When Ti₂Si [I4/mcm, no. 140] is calculated with optB88-vdW, the calculated energy band gap is 0.00 eV.

We ran HISS on L21 Co₂FeSi and found that its calculated energy band gap is 0.00 eV.

We ran DD-PBE0 on NbTaLu₂O₈ [C2, no. 5] (superlattice with 1/1 periodicity) and found that its calculated energy band gap is 5.85 eV.

We ran GW (G₀W₀@r2SCAN) on MgSnSb2 [I-42d] and found that its calculated energy band gap is 1.10 eV.

As measured, VC (Fm-3m) has a band gap of 0 eV (NaCl type, a metal, no gap). We ran rMS-RPBEl on rocksalt VC and found that its calculated energy band gap is 0.00 eV.

We ran evGW@r2SCAN on ordered ZnS₀.₅Se₀.₅ [I4̄2d, no. 122] and found that its calculated energy band gap is 3.38 eV.

When SrGeO3 (Pm-3m) is measured, the band gap is 2.7 eV (cubic perovskite). We ran hybrid DFT (HSE06) on cubic perovskite SrGeO₃ and found that its calculated energy band gap is 2.08 eV.

We ran DFT (LDA) on RhRuHf₂ [P4/mmm, no. 123] (superlattice with 1/1 periodicity) and found that its calculated energy band gap is 0.00 eV.

We ran hybrid DFT (HSE06) on NaLiTi2S4 [P2/m] (1 + 1 superlattice) and found that its calculated energy band gap is 0.00 eV.

When cubic perovskite AlYO₃ [Pm3̄m, no. 221] is calculated with hybrid DFT (HSE06), the calculated energy band gap is 4.41 eV.

When Sn₂HgCdSe₂ [Pccm, no. 49] (superlattice with 1/1 periodicity) is calculated with hybrid DFT (HSE06), the calculated energy band gap is 0.00 eV.

When Cu₂MgCa [P4/mmm, no. 123] is calculated with DFT (LDA), the calculated energy band gap is 0.00 eV.